Calculated properties

Calculations on Co2O4Ta in #74 with PBE yield a mean atomic volume of 11.5 Å3/atom.
With LDA, we obtain for ordered Sc0.5Ga0.5N in #123 (uniaxial [100] strain of -1.6%) a mean atomic volume of 10.1 Å3/atom.
Calculations on CsYCdN2 in P-4m2 with PET-MAD-S 1.6 (machine-learned potential) yield an incompressibility of 41 GPa.
Calculations on Ge2SrZn2 in #139 ((001) biaxial strain, ε = +2%) with r2SCAN yield a relative change in the (001) interplanar spacing of -1.587 %.
With PBE, we obtain for Al2GaInN4 in #6 a hole effective mass (harmonic mean over directions) of 0.544 m_0.
Calculations on Hf3Se8Ta2Te2 in #156 with r²SCAN+rVV10 yield a calculated bandgap of 0.00 eV.
Calculations on MgSiO3 in R3c with r2SCAN yield a lowest zone-center optical phonon frequency (negative if imaginary) of 283.0 cm^-1.
With mBJ, we obtain for CaHgOS in #186 ((0001) biaxial strain, ε = +0.8%) a calculated direct band gap of 2.076 eV.
Experiment gives CaF3Rb (Pm-3m) a volume of 17.56 Å³/atom (diffraction). Calculations on cubic CaF3Rb with PET-OMat-S (machine-learned potential) yield a mean atomic volume of 18.4 Å3/atom.
When unstrained MgP2Si (I-42d) is measured, the electronic permittivity is 7.622 (single crystal, along c, ellipsometry). With PBEsol, we obtain for chalcopyrite MgP2Si in #122 (uniaxial [001] strain of -0.8%) (remark: doubtful) an average ε∞ of 8.874 and a directionally averaged long-wavelength refractive index of 2.979.
Calculations on PtSi4Ti2Zr in #6 ((001) biaxial strain, ε = -1%) with PBEsol yield an a of 4.892 Å, a b of 3.671 Å, a c lattice constant of 6.850 Å, a crystal density of 6.675 g/cc, a mean nearest-neighbor separation of 2.463 Å and a minimum distance from Pt to its nearest neighbors of 2.422 Å.
With PBE, we obtain for Ca2O6TiZr in #25 a lowest zone-center optical phonon frequency (negative if imaginary) of 73.52 cm^-1, an average ε∞ of 4.418 and a directionally averaged long-wavelength refractive index of 2.102.
Calculations on Ba4InNbO8 in C2/m (at 12 GPa) with GLLB-SC (remark: doubtful) yield an electron effective mass of 1.93 m_0.
With TASK, we obtain for ordered Ga0.25Al0.75N in #115 ((110) biaxial strain, ε = -1.2%) an electron effective mass of 0.36 m_0.
With rev-vdW-DF2, we obtain for ordered Pb3P0.5As1.5 in #166 ((0001) biaxial strain, ε = +1.5%) a calculated bandgap of 0.00 eV.
With LDA+U, we obtain for HfPbSi2N4O2 in P1 an electron effective mass of 0.88 m_0.
Calculations on a sheet of S5SeSn3 with SCAN yield a calculated bandgap of 1.41 eV.
Calculations on ordered MoSe1.5Te0.5 in #44 (+1.5% (010) biaxial strain, out-of-plane dimension fixed) with PBE+D3(BJ) yield a mean nearest-neighbor separation of 2.570 Å, a minimum distance from Se to its nearest neighbors of 2.529 Å and a longest Se bond length in the first coordination shell of 2.553 Å.
Calculations on BaCaTi2O6 in P4mm with rigid-ion Morse (force field) (remark: doubtful: it relaxed to a cell whose proportions differ from the given one's by over 8%; without LO-TO splitting) yield a highest Γ-point phonon frequency of 748 cm^-1.
Calculations on Al2SeS in R3m with PBE+D3(BJ) yield a lowest zone-center optical phonon frequency (negative if imaginary) of 73.75 cm^-1, an average ε∞ of 6.412, a directionally averaged long-wavelength refractive index of 2.532 and a ne − no of -0.320.
With PBE+D3(BJ), we obtain for ZrPtSe4 in P-3m1 (-0.8% biaxial strain in the (0001) plane) a relative change in the (0001) interplanar spacing of 0.570 %.
With r2SCAN, we obtain for Cd2CuGaS4 in #121 an E_f of -0.75 eV/atom.
Calculations on ordered In0.5Al0.5N in #8 with PBEsol yield a mean atomic volume of 12.8 Å3/atom.
Calculations on NbAg in P-6m2 with PBEsol yield a crystal density of 9.807 g/cc, a mean nearest-neighbor separation of 2.811 Å, an a of 2.811 Å, a c lattice constant of 4.969 Å and an average Ag-site bond length (12 nearest neighbors) of 2.889 Å.
With MACE-MPA-0 (machine-learned potential), we obtain for CoCu in #164 a modulus of rigidity (Hill average) of 62.98 GPa, a VRH Young's modulus of 166.8 GPa, a stiffness matrix element C11 of 261.5 GPa, a stiffness matrix element C12 of 136.0 GPa, a stiffness matrix element C13 of 87.11 GPa and a stiffness matrix element C33 of 284.4 GPa.
As measured, CaHg (Pm-3m) has a = 3.759 Å (CsCl type). With PBEsol, we obtain for CsCl-type CaHg in Pm-3m a crystal density of 7.756 g/cc, a mean nearest-neighbor separation of 3.223 Å, an a of 3.721 Å and an average Ca-site bond length (8 nearest neighbors) of 3.223 Å.
Calculations on ordered HgSe0.2Te0.8 in #160 with Stillinger-Weber (force field) (remark: without LO-TO splitting) yield a highest Γ-point phonon frequency of 201 cm^-1.
Calculations on HfSSe in #160 (in the MoSSe lattice) with PBE+D3(BJ) yield a mean nearest-neighbor separation of 2.517 Å and an average Hf-site bond length (6 nearest neighbors) of 2.547 Å.
Calculations on ordered ZnSe0.5Te0.5 in #156 with GLLB-SC yield an electron effective mass of 0.11 m_0.
With r2SCAN, we obtain for Al2LaO6Y in #121 a mean atomic volume of 10.5 Å3/atom.
With PBEsol, we obtain for CaCdF4 in #65 a lowest zone-center optical phonon frequency (negative if imaginary) of 30.44 cm^-1.
With PBE+D3(BJ), we obtain for BInP2 in #164 a crystal density of 4.439 g/cc, a mean nearest-neighbor separation of 2.174 Å, an a of 3.212 Å, a c lattice constant of 15.71 Å and a mean distance between the In site and its first-shell neighbors of 2.721 Å.